compound	space group	system	functional	cell volume per atom [Å³ per atom]	lab value
SrBaTi$_2$O$_6$	P4/mmm	+2% biaxial strain in the (001) plane	rigid-ion Morse (force field)	12.7	-
zinc-blende silicon carbide	-	+2% biaxial strain in the (001) plane	non-SCC DFTB (tight binding)	10.9	unstrained SiC (F-43m): volume = 10.35 Å³/atom (diffraction)
TeSe$_3$	P4/mmm	-0.8% uniaxial strain along [001]	GGA-PBEsol	24.0	-
Sr$_2$ZrRuO$_6$	I4/m	+1.6% uniaxial strain along [001]	GGA-PBEsol	12.9	-